{"compound": "monoclinic VPtNi₂Si₄", "space_group": "Pm", "method": "revTPSS", "remark": "doubtful: it includes the strain energy of another functional's geometry", "energy of formation [eV per atom]": -0.35}
{"compound": "tetragonal YNbO₄", "space_group": "P4̄m2", "system": "at 4 GPa", "method": "DFT-PBE", "lattice constant a [Å]": 3.572, "lattice constant c [Å]": 5.383, "density [g/cm³]": 5.942, "mean distance to the nearest neighbour [Å]": 2.094, "shortest distance from O to its first shell of neighbours [Å]": 2.019, "longest distance from O to its first shell of neighbours [Å]": 2.579, "measured": "YNbO4 (β-fergusonite, C2/c) at ambient pressure: density 5.57 g/cm³ (calculated from cell)"}
{"compound": "Nb3V2CN4", "space_group": "Amm2", "method": "MS2", "density of states within about 0.2 eV of the Fermi level [states/eV per atom]": 0.422}
{"compound": "cubic VZn₃", "space_group": "Pm3̄m", "system": "-1.5% biaxial strain in the (001) plane", "method": "DFT (LDA)", "density of states within about 0.2 eV of the Fermi level [states/eV per atom]": 0.444, "mean Fermi velocity [10⁵ m/s]": 3.854, "energy relative to the unstrained cell [meV/atom]": 4.349, "mean in-plane stress, positive in tension [GPa]": -3.751}
{"compound": "orthorhombic NiSi", "space_group": "Pmmn", "method": "DFT-PBEsol", "density of states within about 0.2 eV of the Fermi level [states/eV per atom]": 0.269, "mean Fermi velocity [10⁵ m/s]": 5.670}
{"compound": "hexagonal close-packed Rh", "method": "DFT-PBEsol", "remark": "without LO-TO splitting", "top optical phonon [cm⁻¹]": 255}
{"compound": "Pb2CGe", "space_group": "P3m1", "method": "MACE-MPA-0 (machine-learned potential)", "remark": "without LO-TO splitting", "top optical phonon [cm⁻¹]": 443}
{"compound": "monoclinic Ge₅C₃", "space_group": "Cm", "system": "+1.5% biaxial strain in the (001) plane", "method": "PET-MAD-S 1.6 (machine-learned potential)", "volume [Å³ per atom]": 14.8}
{"compound": "alpha-Ta", "method": "DFT-PBE", "volume [Å³ per atom]": 18.2, "measured": "volume 18.01 Å³/atom (diffraction)"}
{"compound": "rhombohedral NiPtF₆", "space_group": "R3̄", "method": "r2SCAN+rVV10", "calculated band gap [eV]": 2.05}
{"compound": "monoclinic LaYScBiO₆", "space_group": "Pm", "method": "DFT (LDA)", "hole mass (harmonic mean over directions) [m_e]": 2.246}
{"compound": "cubic MgEu", "space_group": "Pm3̄m", "system": "-2% uniaxial strain along [001]", "method": "DFT-PBE", "mean Fermi velocity [10⁵ m/s]": 2.265, "largest spin moment on one atom [μB]": 6.607, "energy relative to the unstrained cell [meV/atom]": 1.080, "uniaxial stress, positive in tension [GPa]": -0.418}
{"compound": "monoclinic KLa₂TaO₆", "space_group": "P2₁/c", "method": "DFT-PBEsol", "volume [Å³ per atom]": 15.4}
{"compound": "tetragonal MnFeCo₆", "space_group": "P4/mmm", "system": "+2.4% biaxial strain in the (100) plane", "method": "DFT-PBEsol", "volume [Å³ per atom]": 10.6}
{"compound": "α-CuInSe₂", "system": "+1% biaxial strain in the (001) plane", "method": "DFT-PBEsol", "strain normal to the (001) plane [%]": -1.349}
{"compound": "tetragonal ScInAl₂N₄", "space_group": "P4̄2m", "method": "PET-OMAD-S+D3(BJ) (machine-learned potential)", "shear modulus (Hill average) [GPa]": 70.85, "Young's modulus (Hill average) [GPa]": 186.8, "elastic constant C11 [GPa]": 226.5, "elastic constant C12 [GPa]": 139.0, "elastic constant C13 [GPa]": 140.1, "elastic constant C33 [GPa]": 253.0}
{"compound": "Hf3ZrO8", "space_group": "P-4m2", "method": "SevenNet-0 (machine-learned potential)", "volume [Å³ per atom]": 11.4}
{"compound": "tetragonal NaFeNbO₄", "space_group": "P4₃22", "method": "PBE+U", "energy of formation [eV per atom]": -2.42}
{"compound": "hexagonal Ga₂SeS", "space_group": "P6̄m2", "method": "DFT (LDA)", "volume [Å³ per atom]": 22.3}
{"compound": "P2Se5", "space_group": "Fdd2", "system": "-1.2% biaxial strain in the (100) plane", "method": "DFT-HSE06", "calculated smallest direct gap [eV]": 1.271}
{"compound": "rhombohedral Mn₂SeTe", "space_group": "R3m", "method": "DFT-PBEsol", "remark": "not the ground state; doubtful", "density of states within about 0.2 eV of the Fermi level [states/eV per atom]": 0.362, "spin polarisation near the Fermi level [%]": -38.28}
{"compound": "monoclinic LuAlO₃", "space_group": "C2/m", "method": "PET-OMat-S+D3(BJ) (machine-learned potential)", "volume [Å³ per atom]": 11.2}
{"compound": "trigonal HfSSe", "space_group": "P3m1", "method": "GW (G0W0@PBE)", "calculated band gap [eV]": 1.27}
{"compound": "monoclinic MnFePd₃Co₃", "space_group": "P2/m", "method": "AM05", "density of states within about 0.2 eV of the Fermi level [states/eV per atom]": 0.975, "spin polarisation near the Fermi level [%]": -54.26, "largest spin moment on one atom [μB]": 3.350}